Task: estimate the PBEsol+DMFT at 1200 K, paramagnetic result for KLaVO<sub>4</sub> (P4/nmm) (double counting: following, kelvin: 1200).
Answer: energy gap from paramagnetic DMFT 0.0 eV, maximum single-axis long-lived local moment of the paramagnetic phase from DMFT 1.0 μ_B and maximum DMFT instantaneous local moment √⟨m_z²⟩ 1.57 μ_B

Task: estimate the PBEsol+DMFT at 600 K with a fixed double counting, paramagnetic result for full-Heusler Co<sub>2</sub>VGa (double counting: fixed, kelvin: 600).
Answer: energy gap from paramagnetic DMFT 0.0 eV, DMFT quasiparticle mass enhancement m*/m<sub>b</sub> 2.0, Sommerfeld constant per formula unit calculated within DMFT 38.2 mJ/(mol K²), maximum single-axis long-lived local moment of the paramagnetic phase from DMFT 0.6 μ_B and maximum DMFT instantaneous local moment √⟨m_z²⟩ 1.83 μ_B

Task: estimate the PBEsol+DMFT at 600 K with a fixed double counting, paramagnetic result for ScMnBe<sub>4</sub> (F-43m) (double counting: fixed, kelvin: 600).
Answer: energy gap from paramagnetic DMFT 0.0 eV, maximum single-axis long-lived local moment of the paramagnetic phase from DMFT 2.2 μ_B and maximum DMFT instantaneous local moment √⟨m_z²⟩ 2.67 μ_B

Task: estimate the PBEsol+DMFT at 600 K with a fixed double counting, paramagnetic result for CoNi (R-3m) (double counting: fixed, kelvin: 600).
Answer: energy gap from paramagnetic DMFT 0.0 eV, DMFT quasiparticle mass enhancement m*/m<sub>b</sub> 2.2, Sommerfeld constant per formula unit calculated within DMFT 29.9 mJ/(mol K²), maximum single-axis long-lived local moment of the paramagnetic phase from DMFT 0.8 μ_B and maximum DMFT instantaneous local moment √⟨m_z²⟩ 1.62 μ_B

Q: What does PBEsol+DMFT at 600 K, paramagnetic give for Cr<sub>3</sub>IrO<sub>6</sub>F<sub>2</sub> (Cmmm) (double counting: following, kelvin: 600)?
A: The energy gap from paramagnetic DMFT is 0.0 eV, the maximum single-axis long-lived local moment of the paramagnetic phase from DMFT is 2.8 μ_B and the maximum DMFT instantaneous local moment √⟨m_z²⟩ is 3.01 μ_B.

Q: What does PBEsol+DMFT at 600 K with a fixed double counting, paramagnetic give for BaNi<sub>2</sub>Pb (P4mm) (double counting: fixed, kelvin: 600)?
A: The energy gap from paramagnetic DMFT is 0.0 eV, the DMFT quasiparticle mass enhancement m*/m<sub>b</sub> is 1.8, the Sommerfeld constant per formula unit calculated within DMFT is 26.8 mJ/(mol K²), the maximum single-axis long-lived local moment of the paramagnetic phase from DMFT is 0.3 μ_B and the maximum DMFT instantaneous local moment √⟨m_z²⟩ is 1.03 μ_B.

Q: What does PBEsol+DMFT at 600 K, paramagnetic give for Ti<sub>2</sub>SBr<sub>2</sub> (C2/m) (double counting: following, kelvin: 600)?
A: The energy gap from paramagnetic DMFT is 0.0 eV, the DMFT quasiparticle mass enhancement m*/m<sub>b</sub> is 1.6, the Sommerfeld constant per formula unit calculated within DMFT is 12.2 mJ/(mol K²), the maximum single-axis long-lived local moment of the paramagnetic phase from DMFT is 0.5 μ_B and the maximum DMFT instantaneous local moment √⟨m_z²⟩ is 1.67 μ_B.

Q: What does PBEsol+DMFT at 600 K with a fixed double counting, paramagnetic give for Fe<sub>2</sub>CrSi (Fm-3m) (double counting: fixed, kelvin: 600)?
A: The energy gap from paramagnetic DMFT is 0.0 eV, the DMFT quasiparticle mass enhancement m*/m<sub>b</sub> is 2.6, the Sommerfeld constant per formula unit calculated within DMFT is 68.9 mJ/(mol K²), the DMFT local moment m<sub>loc</sub> on long timescales is 1.6 μ_B and the DMFT local moment μ<sub>loc</sub> (instantaneous) is 2.40 μ_B.

Task: estimate the PBEsol+DMFT at 600 K with a fixed double counting, paramagnetic result for CrFeNi2 (I4/mmm) (double counting: fixed, kelvin: 600).
Answer: energy gap from paramagnetic DMFT 0.0 eV, DMFT local moment m<sub>loc</sub> on long timescales 1.8 μ_B and DMFT local moment μ<sub>loc</sub> (instantaneous) 2.65 μ_B

Task: estimate the PBEsol+DMFT at 600 K, paramagnetic result for SrRu2O6 (P-31m) (double counting: following, kelvin: 600).
Answer: energy gap from paramagnetic DMFT 0.0 eV, maximum single-axis long-lived local moment of the paramagnetic phase from DMFT 1.5 μ_B and maximum DMFT instantaneous local moment √⟨m_z²⟩ 2.13 μ_B
When SrRu2O6 (P-31m) is measured, the band gap is 0.4 eV (single crystal, 10 K, Ru L3 RIXS).

Q: What does PBEsol+DMFT at 600 K with U = 12 eV, paramagnetic give for K<sub>2</sub>NiSe<sub>2</sub> (Ibam) (u: 12.0, double counting: following, kelvin: 600)?
A: The energy gap from paramagnetic DMFT is 0.0 eV, the DMFT quasiparticle mass enhancement m*/m<sub>b</sub> is 1.8, the Sommerfeld constant per formula unit calculated within DMFT is 29.7 mJ/(mol K²), the maximum single-axis long-lived local moment of the paramagnetic phase from DMFT is 0.5 μ_B and the maximum DMFT instantaneous local moment √⟨m_z²⟩ is 1.05 μ_B.

Q: What does PBEsol+DMFT at 600 K, paramagnetic give for RbFeF<sub>4</sub> (P-62m) (double counting: following, kelvin: 600)?
A: The energy gap from paramagnetic DMFT is 5.4 eV, the maximum single-axis long-lived local moment of the paramagnetic phase from DMFT is 4.8 μ_B and the maximum DMFT instantaneous local moment √⟨m_z²⟩ is 4.82 μ_B.